Na3Cu4S4 (Pbam): calculated and measured properties

Volume: calculated: r2SCAN meta-GGA 17.57 Å³/atom | measured: 17.96 Å³/atom (diffraction)
Band gap: calculated: r2SCAN meta-GGA 0.00 eV; HSE06 hybrid DFT 0.00 eV | measured: 0 eV (metallic, no gap)